Calculated properties

At the r²SCAN level, Ir4Ru in R-3m shows a lowest optical phonon at the zone centre (negative if imaginary) of 80.62 cm⁻¹. At the r2SCAN+D3(BJ) level, In3AlTe6 in Cm shows a volume of 33 Å³ per atom. At the PET-MAD-S 1.6 (machine-learned potential) level, CdK2F6 in Fm-3m (remark: without LO-TO splitting) shows a top optical phonon of 495 cm⁻¹. According to r2SCAN+D3(BJ), Sn2GeSSe5 in P3m1 (remark: without LO-TO splitting) has a top optical phonon of 327 cm⁻¹. Experiment gives Li2O (Fm-3m) an optical gap of 6.6 eV (optical absorption). At the WC level, Li2O in P42/mnm shows a calculated band gap of 3.5 eV. According to HSE, AgCu2Ru in F-43m has a lowest optical phonon at the zone centre (negative if imaginary) of 137.2 cm⁻¹. Experimentally, unstrained CdTe (zinc blende, F-43m) has a band gap of 1.5 eV. At the HSE level, zinc-blende CdTe in F-43m (+1.6% uniaxial strain along [110], other dimensions held) shows a calculated band gap of 1.4 eV. According to r²SCAN, SnCdPAs in I212121 (-2% biaxial strain in the (100) plane) has a volume of 26 Å³ per atom.